DFT results

tantalum sulfide (TaS2), free-standing 2D crystal / DFT-PBEsol / lattice constant a: 3.331 Å / mean distance to the nearest neighbour: 2.461 Å / height between the outermost atoms: 3.070 Å
α-quartz SiO2 in P3221 / rigid-ion Morse (force field) / volume: 12.7 Å³ per atom [lab value: volume 12.58 Å³/atom (diffraction)]
wurtz-stannite Li2CdSnS4, +1.2% (001) biaxial strain / DFT-PBEsol / mean electron mass: 0.25 electron masses
Pb2STe in C2/m, +3% uniaxial strain along [001] / PET-OMat-S (machine-learned potential) / energy relative to the unstrained cell: 3.808 meV/atom / uniaxial stress, positive in tension: 1.348 GPa
calcium cadmium arsenide (CaCd2As2) in P-3m1, trigonal, +1.5% (0001) biaxial strain / DFT-PBE (remark: doubtful: the gap is so narrow that the bands may be crossed or inverted) / theoretical smallest direct gap: 0.156 eV
zinc-blende SiGe in F-43m, +0.8% biaxial strain in the (001) plane / optB88-vdW / volume: 22.4 Å³ per atom
In3GaAlSb5 in Cm / DFT (LDA) (remark: doubtful: it includes the strain energy of another functional's geometry) / energy of formation: -0.10 eV per atom
cesium gold oxide (Cs2AuO4) in I4/mmm, tetragonal / DFT-PBEsol / volume: 18.0 Å³ per atom
zirconium tantalum germanide (ZrTaGe2) in Pmm2, orthorhombic, using the TiTaGe2 cell parameters / DFT-PBEsol / mean distance to the nearest neighbour: 2.698 Å / mean distance from the Zr site to its 12 nearest neighbours: 2.852 Å
platinum nickel silicide (PtNiSi) in I-4m2, tetragonal / MACE-MPA-0 (machine-learned potential) / bulk modulus: 173 GPa
TaNbAsP in Imm2, +1.5% biaxial strain in the (010) plane / DFT-PBEsol / mean Fermi velocity: 3.318 10⁵ m/s / energy relative to the unstrained cell: 6.050 meV/atom / mean in-plane stress, positive in tension: 4.007 GPa
GeSi2S6 in C222 / AM05 (remark: doubtful) / mean electron mass: 0.42 electron masses
wurtzite InAs in P63mc / DFT-PBEsol / density: 5.588 g/cm³ / mean distance to the nearest neighbour: 2.634 Å / lattice constant a: 4.295 Å / lattice constant c: 7.058 Å / mean distance from the As site to its 4 nearest neighbours: 2.636 Å [lab value: a = 4.274 Å (wurtzite); InAs (F-43m): density 5.66 g/cm³ (given as specific gravity)]
ordered SnZr0.5Ti0.5O3 in Fm-3m, cubic / DFT (r2SCAN) / energy of formation: -2.46 eV per atom
cesium cobalt zinc chloride (Cs6CoZnCl10) in I-42m, tetragonal, under 4.5 GPa / DFT-PBEsol / lattice constant a: 8.501 Å / lattice constant c: 13.62 Å / density: 4.305 g/cm³ / mean distance to the nearest neighbour: 2.670 Å / shortest distance from Cs to its first shell of neighbours: 3.180 Å / longest distance from Cs to its first shell of neighbours: 3.469 Å
Rh6AgNi in P-6m2 / vdW-DF-C09 (remark: doubtful: it includes the strain energy of another functional's geometry) / energy of formation: 0.22 eV per atom
calcium osmium sulfide (CaOsS3) in I4/mcm, tetragonal / TPSS (remark: doubtful: it includes the strain energy of another functional's geometry) / energy of formation: -0.66 eV per atom
ordered InAs0.5Sb0.5 in P-4m2, tetragonal / DFT-PBE (remark: without LO-TO splitting) / top optical phonon: 187 cm⁻¹
ordered Sn0.0625Ge0.0625Si0.875 in P-42m, tetragonal, +1.5% uniaxial strain parallel to [001] / DFT-PBEsol / theoretical band gap: 0.17 eV
bismuth tantalum oxide (BiTaO4) in Cmc21, orthorhombic, +1.5% uniaxial strain parallel to [100] / MS2 / theoretical smallest direct gap: 3.221 eV [lab value: unstrained BiTaO4 (P-1): band gap 2.77 eV (powder, UV-visible diffuse reflectance)]
cubic SrTiO3 in Pm-3m, +3% biaxial strain in the (001) plane / DFT (LDA) (remark: without LO-TO splitting) / top optical phonon: 566 cm⁻¹ [lab value: unstrained SrTiO3 (cubic perovskite, Pm-3m): highest zone-centre phonon 546 cm⁻¹ (earlier experimental reports)]
ScSbSeTe2, sheet, +1.2% biaxial strain in its plane / DFT-PBEsol / mean distance to the nearest neighbour: 2.875 Å / height between the outermost atoms: 6.740 Å / shortest distance from Se to its first shell of neighbours: 2.860 Å / longest distance from Se to its first shell of neighbours: 3.028 Å
ordered ZnSe0.5Te0.5 in Pm, monoclinic / Stillinger-Weber (force field) / volume: 25.6 Å³ per atom
ordered GaTe0.25Se0.25S0.5 in P3m1, trigonal / r2SCAN+D3(BJ) (remark: doubtful: it includes the strain energy of another functional's geometry) / energy of formation: -0.64 eV per atom
Hf2Si in R-3m / DFT (LDA) / volume: 19.8 Å³ per atom
iridium cobalt nickel silicide (IrCoNiSi6) in I4mm, tetragonal, ε_biax = +3% in the (001) plane, all other strains zero / PET-MAD-S 1.6 (machine-learned potential) / energy relative to the unstrained cell: 23.55 meV/atom / mean in-plane stress, positive in tension: 8.639 GPa
barium titanium tin oxide (Ba2TiSnO6) in Pmm2, orthorhombic, +2.4% (100) biaxial strain / DFT-PBE / lattice constant a: 4.050 Å / lattice constant b: 8.361 Å / lattice constant c: 4.296 Å / density: 6.133 g/cm³ / mean distance to the nearest neighbour: 2.164 Å / shortest distance from Ba to its first shell of neighbours: 2.881 Å
Pb3Zr2TiO9 in Pm, -1% biaxial strain in the (001) plane / SevenNet-0+D3(BJ) (machine-learned potential) / energy relative to the unstrained cell: 1.559 meV/atom / mean in-plane stress, positive in tension: -1.684 GPa
WMo in Cmme / DFT-PBEsol (remark: without LO-TO splitting) / top optical phonon: 257 cm⁻¹
lanthanum yttrium lutetium oxide (LaYLu2O6) in P-3m1, trigonal / DFT-PBEsol (remark: doubtful: it includes the strain energy of another functional's geometry) / energy of formation: -3.51 eV per atom
Al2NP in P-4m2, tetragonal / DFT-PBEsol / density of states within about 0.2 eV of the Fermi level: 0.103 states/eV per atom / shear modulus (Hill average): 59.36 GPa / Young's modulus (Hill average): 153.7 GPa / elastic constant C11: 196.8 GPa / elastic constant C12: 80.70 GPa / elastic constant C13: 101.7 GPa
lanthanum lutetium oxide (LaLuO3) in C2/m, monoclinic / HSE06@PBE / theoretical smallest direct gap: 5.803 eV [lab value: LaLuO3 (perovskite, Pnma): optical gap 5.6 eV]